Calculated properties

Ag3Zn3SnGe (Pm)
functional: MACE-MPA-0 (machine-learned potential)
V/N: 18.2 Å³ per atom

B3Al2P3As2 (Imm2)
functional: DFT-HSE06
theoretical direct band gap: 0.906 eV

ordered In0.5Ga0.5As0.5Sb0.5 (R3m)
functional: DFT-r2SCAN
lowest optical-branch frequency at the BZ center (negative for an imaginary mode): 45.61 1/cm

rhombohedral BaTiO3, biaxial ε_∥ = +1%, (0001) plane
functional: DFT-PBE
energy relative to the unstrained structure: 2.003 meV per atom
mean in-plane stress σ_∥ (positive = tensile): 2.610 GPa

GeSi5 (P3m1)
functional: GFN1-xTB (tight binding)
remark: without LO-TO splitting
highest Γ-point phonon frequency: 442 1/cm

hexagonal close-packed Ta
functional: optB88-vdW
mean density of states in a window of roughly ±0.2 eV centred on E_F: 1.336 states/eV per atom

SnSiO4 (P2)
functional: DFT-r2SCAN
average electron effective mass: 0.53 m0

Ta2O5 (Pmm2), +3% equibiaxial strain in (001), other strain components zero
functional: DFT-PBEsol
energy relative to the unstrained structure: 30.66 meV per atom
mean in-plane stress σ_∥ (positive = tensile): 13.13 GPa

CuAu-ordered In0.5Ga0.5P, +3% equibiaxial strain in (001), other strain components zero
functional: DFT-PBE
energy relative to the unstrained structure: 17.77 meV per atom
mean in-plane stress σ_∥ (positive = tensile): 3.883 GPa

Sc2Fe3Ga (P63/mmc)
functional: PET-OMat-S (machine-learned potential)
elastic modulus C44: 46.34 GPa
Poisson's ratio from the Hill-averaged bulk and shear moduli: 0.247
longitudinal sound speed in the polycrystalline material: 5.266 km s⁻¹
S-wave velocity of the polycrystalline material: 3.052 km s⁻¹
Debye temperature (elastic): 410.9 K

Bi2O2Se (I4/mmm), -1.5% [001] uniaxial strain
functional: DFT-PBE
lattice parameter a: 3.935 Å
cell parameter along the c axis: 12.21 Å
calculated density: 9.293 g/cm^3
mean nearest-neighbor separation: 2.532 Å
min. Bi–1NN distance: 2.339 Å
maximum distance from Bi to its first-shell neighbors: 2.339 Å
measured: unstrained Bi2O2Se (I4/mmm): a = 3.891, c = 12.213 Å (diffraction)

PdAuAg6 (P4/mmm), -1% [001] uniaxial strain
functional: MS2
mean density of states in a window of roughly ±0.2 eV centred on E_F: 0.234 states/eV per atom

ScInO2Se (P2/m), pressurized to 10 GPa
functional: AM05
V/N: 15.3 Å³ per atom

Ba3Zr2Te7 (I4/mmm)
functional: PBE+SOC
theoretical electronic band gap: 0.00 eV

Cd6S3SeTe2 (P3m1), biaxial ε_∥ = +1%, (11-20) plane
functional: DFT (LDA)
(11-20) out-of-plane strain: -1.093 %

ordered FeGe0.25Si0.75 (R3)
functional: DFT-PBE
V/N: 11.4 Å³ per atom

In5GaSe5S (P3m1)
functional: SevenNet-l3i5+D3(BJ) (machine-learned potential)
remark: without LO-TO splitting
highest Γ-point phonon frequency: 264 1/cm

HfSi5N8 (Pm)
functional: PET-OMat-S (machine-learned potential)
V/N: 11.6 Å³ per atom

ordered Sn0.5Ge0.5 (P63mc)
functional: DFT-r2SCAN
Voigt–Reuss–Hill shear modulus: 35.21 GPa
aggregate Young's modulus Y (VRH): 86.99 GPa
elastic modulus C11: 106.2 GPa
elastic modulus C12: 33.60 GPa
elastic modulus C13: 22.20 GPa
elastic modulus C33: 124.8 GPa

PbIrPAs (P3m1), biaxial ε_∥ = +2%, (0001) plane
functional: PET-OMat-S (machine-learned potential)
V/N: 25.0 Å³ per atom

ordered Sc0.5Al0.5N (P3m1)
functional: DFT-HSE06
theoretical electronic band gap: 4.53 eV

MoSi2-type FeAl2 (I4/mmm)
functional: DFT-PBEsol
V/N: 12.5 Å³ per atom

ordered GaSe0.5S0.5, two-dimensional (2D) nanosheet, under an in-plane biaxial strain of +1%
functional: DFT-r2SCAN
remark: doubtful
EA: 3.65 eV

TiO2 (P3221), biaxial ε_∥ = -1.2%, (11-20) plane
functional: DFT-PBEsol
lattice parameter a: 5.652 Å
cell parameter along the c axis: 6.199 Å
calculated density: 2.313 g/cm^3
mean nearest-neighbor separation: 1.808 Å
min. Ti–1NN distance: 1.808 Å
maximum distance from Ti to its first-shell neighbors: 1.809 Å
measured: unstrained TiO2 (phase not stated): density = 4.26 g/cm³ (theoretical density)

Cu2ZnGeTe4 (I-4), biaxial ε_∥ = -0.8%, (001) plane
functional: DFT-r2SCAN
V/N: 27.0 Å³ per atom

L10 PtMn
functional: DFT-PBEsol
mean density of states in a window of roughly ±0.4 eV centred on E_F: 0.591 states/eV per atom
highest spin magnetic moment among all atomic sites: 3.444 μB
measured: ordered moment = 4.3 μB (tetragonal, for Mn, 290 K)

RuRhAl2 (Pm)
functional: SCAN
mean density of states in a window of roughly ±0.4 eV centred on E_F: 0.312 states/eV per atom

MnS (P63/mmc), pressurized to 5 GPa
functional: DFT-PBE
volumetric change: -10.29 %

ZrPtS4 (P2/m), +2.4% [010] uniaxial strain
functional: PBE+D3(BJ)
lattice parameter a: 5.577 Å
unit-cell parameter b: 3.694 Å
cell parameter along the c axis: 5.791 Å
calculated density: 5.781 g/cm^3
mean nearest-neighbor separation: 2.454 Å
min. S–1NN distance: 2.433 Å

CoNiSe2 (P-3m1), biaxial ε_∥ = -1%, (0001) plane
functional: DFT-PBE
mean density of states in a window of roughly ±0.2 eV centred on E_F: 0.944 states/eV per atom
average electron speed at the Fermi level: 2.986 10⁵ m/s
energy relative to the unstrained structure: 1.836 meV per atom
mean in-plane stress σ_∥ (positive = tensile): -1.816 GPa

Pb5SnS4Se2 (C2/m), -3% [010] uniaxial strain
functional: PET-OMAD-S (machine-learned potential)
energy relative to the unstrained structure: 2.923 meV per atom
axial stress under uniaxial loading (tensile positive): -1.160 GPa

MoRuSe2Te2 (P2/m), at 2 GPa
functional: DFT-PBE
mean density of states in a window of roughly ±0.2 eV centred on E_F: 0.436 states/eV per atom